First-principles data

* rock salt sodium bromide in Fm-3m, cubic, -1.5% (110) biaxial strain: SCAN m_e* 0.33 m_e
* body-centered cubic molybdenum, sheared by +2.25% between the [110] and [001] axes: r2SCAN meta-GGA dimensionless electron–phonon coupling λ_el-ph 0.421, electron MFP at room temperature 13.20 nm [measured: Mo (bcc, Im-3m): electron–phonon coupling constant 0.41 (by McMillan's formula, Coulomb pseudopotential taken as 0.13)]
* TiTaGe2Si2 in F222, orthorhombic, constrained to the HfTiGe2Si2 lattice: DFT (PBEsol) nearest-neighbor distance averaged over all atoms 2.611 angstrom, avg. NN distance at the Ta site (10 neighbors) 2.779 angstrom
* rock-salt PbSe in Fm-3m: DFT (PBEsol) a 6.104 angstrom, density 8.359 g/cc, nearest-neighbor distance averaged over all atoms 3.052 angstrom [measured: a = 6.123 Å (rocksalt), density 8.26 g/cm³ (rock salt)]
* 3C-silicon carbide in F-43m, cubic: GW (G0W0@PBE) calculated minimum direct band gap 5.622 eV [measured: smallest direct gap 6.0 eV (3C, 298 K)]
* zircon-type lutetium orthovanadate, pressure: 6 GPa: PET-OMAD-S (machine-learned potential) (remark: without LO-TO splitting) highest-frequency Γ mode without LO–TO splitting 897 1/cm [measured: LuVO4 (I41/amd) at ambient pressure: highest zone-centre phonon 900 cm⁻¹ (single crystal, polarized micro-Raman spectroscopy)]
* half-Heusler NiHfSi: DFT (PBEsol) m_e* 0.60 m_e
* TaTiC2 in P4/mmm, tetragonal: DFT (PBEsol) in-plane ρ_0 × λ (⊥ c) 9.211 10⁻¹⁶ Ω m², ρλ figure of merit for c-axis transport 9.120 10⁻¹⁶ Ω m²